First-principles data

Mn$_{3}$NiAs$_{2}$O$_{9}$ (space group C2) by r2SCAN meta-GGA → net magnetic moment μ 0.00 μ_B/atom
VRu$_{5}$Co$_{4}$ (space group P4/mmm) by r2SCAN meta-GGA → net magnetic moment μ 1.20 μ_B/atom
FePtNi$_{2}$ (space group Pmma), +3% (100) biaxial strain by DFT (PBEsol) → net magnetic moment μ 1.18 μ_B/atom
VOCl (vanadium(III) oxychloride) (space group Pmmn), -0.8% (001) biaxial strain by LAK → net magnetic moment μ 0.67 μ_B/atom
cubic Laves phase ScCo$_{2}$ by DFT (PBE) → net magnetic moment μ 0.59 μ_B/atom
Ge$_{2}$VO$_{4}$ (space group P4$_{2}$/mbc) by r2SCAN meta-GGA → net magnetic moment μ 0.00 μ_B/atom
WReS$_{4}$ (space group P$\bar{6}$m2) by r2SCAN meta-GGA → net magnetic moment μ 0.15 μ_B/atom
NaFeSn$_{2}$O$_{6}$ (space group C2/c), +1.6% (001) biaxial strain by r2SCAN meta-GGA (remark: not the ground state) → net magnetic moment μ 0.50 μ_B/atom
Cu2MnTiTe4 (space group I-42m), at 4 GPa by DFT (PBE) → net magnetic moment μ 0.62 μ_B/atom
Cr3CoS4Br4, sheet by DFT (PBE) → net magnetic moment μ 0.75 μ_B/atom
GdYTe$_{2}$ (space group P$\bar{6}$m2) by DFT (PBEsol) → net magnetic moment μ 2.09 μ_B/atom
Sr$_{2}$TiMnTe$_{6}$ (space group P$\bar{3}$m1) by DFT (PBEsol) → net magnetic moment μ 0.32 μ_B/atom
CdFeSTe (space group Pmmm) by DFT (PBEsol) → net magnetic moment μ 0.00 μ_B/atom
EuSrO$_{2}$ (space group Pm) by DFT (PBE) → net magnetic moment μ 1.75 μ_B/atom
D019 WCo$_{3}$ by DFT (PBEsol) → net magnetic moment μ 0.19 μ_B/atom
Fe$_{3}$Co$_{2}$Mn (space group Cmmm) by revPBE → net magnetic moment μ 2.15 μ_B/atom
FeCoB$_{2}$ (space group P2$_{1}$/m) by DFT (PBEsol) → net magnetic moment μ 0.25 μ_B/atom
ordered NaMnAs$_{0.5}$P$_{0.5}$ (space group P4mm) by r2SCAN meta-GGA (remark: not the ground state) → net magnetic moment μ 0.77 μ_B/atom
CoGa$_{3}$O$_{6}$ (space group R3) by r2SCAN meta-GGA → net magnetic moment μ 0.00 μ_B/atom
Cs$_{2}$RbMn$_{2}$F$_{7}$ (space group I4/mmm) by r2SCAN meta-GGA → net magnetic moment μ 0.00 μ_B/atom
ordered Zr$_{0.5}$Ti$_{0.5}$Mo$_{0.5}$W$_{0.5}$O$_{4}$ (space group Pm) by DFT (PBE) → net magnetic moment μ 0.15 μ_B/atom
CsFeS$_{2}$ (space group Immm) by r2SCAN meta-GGA → net magnetic moment μ 0.00 μ_B/atom
FeSn$_{2}$ (iron distannide) (space group Fmmm), under uniaxial strain of +1% in the [001] direction by DFT (PBEsol) → net magnetic moment μ 0.00 μ_B/atom
Mn3Pd5Sn2 (space group R-3m) by DFT (PBE) → net magnetic moment μ 1.28 μ_B/atom
Ba$_{2}$CaIrO$_{6}$ (space group Fm$\bar{3}$m) by DFT (PBEsol) (remark: doubtful) → net magnetic moment μ 0.25 μ_B/atom
Ca$_{3}$TiCAs$_{2}$ (space group P$\bar{6}$m2), under an applied pressure of 2 GPa by r2SCAN meta-GGA (remark: not the ground state) → net magnetic moment μ 0.18 μ_B/atom
TiCo (space group Pm$\bar{3}$m), under an applied pressure of 4 GPa by WC (remark: doubtful) → net magnetic moment μ 0.32 μ_B/atom
TiTa$_{3}$O$_{8}$ (space group P2/m) by HSE06 hybrid DFT → net magnetic moment μ 0.06 μ_B/atom
Fe$_{3}$Si (triiron silicide) (space group Fm$\bar{3}$m) by DFT (PBE) → net magnetic moment μ 1.25 μ_B/atom [expt.: saturation moment per atom 1.2 μB (DO3, extrapolated to 0 K)]
h-LuFeO$_{3}$ (space group P6$_{3}$cm), under uniaxial strain of -2.4% in the [0001] direction by DFT (PBE) → net magnetic moment μ 0.81 μ_B/atom [expt.: unstrained LuFeO3 (orthoferrite, Pnma): saturation moment per atom 0.0108 μB (in a saturating field, weak ferromagnetic moment of canted antiferromagnet)]
VSiCSn, freestanding sheet by PW91 (remark: not the ground state) → net magnetic moment μ 0.59 μ_B/atom
TiCo$_{2}$Al (space group P4/mmm) by DFT (PBEsol) → net magnetic moment μ 0.16 μ_B/atom [expt.: TiCo2Al (Fm-3m): net moment 0.185 μB/atom]